DFT results

Compound; Space group; Case; experimental value; Method; Remark; Highest-frequency Γ mode without LO–TO splitting [1/cm]
B1 zirconium nitride; -; -; -; RPBE; without LO-TO splitting; 464
gallium phosphide (GaP); P63mc; on the lattice of GaAs; unstrained GaP (zincblende, F-43m): highest zone-centre phonon = 365 cm⁻¹ (quoted experimental phonon frequency); WC; without LO-TO splitting; 317
lithium oxide (Li2O); Fm-3m; +2% biaxial strain in the (111) plane, other dimensions held; unstrained Li2O (antifluorite, Fm-3m): highest zone-centre phonon = 520 cm⁻¹ (powder, Raman spectroscopy); PET-MAD-S 1.6 (machine-learned potential); without LO-TO splitting; 543
In4GaAl2P7; R3m; -; -; GFN1-xTB (tight binding); without LO-TO splitting; 392
BiSbSTe2; -; 2D sheet; -; DFT-PBE; without LO-TO splitting; 227
HfSSe; P3m1; +2% biaxial strain in the (0001) plane, other dimensions held; -; PBE+D3(BJ); without LO-TO splitting; 291
NaICl2; R-3m; -; -; PBEsol+D3(BJ); without LO-TO splitting; 265
AlIn3NAs3; P3m1; -; -; CHGNet 0.3.0 (machine-learned potential); without LO-TO splitting; 484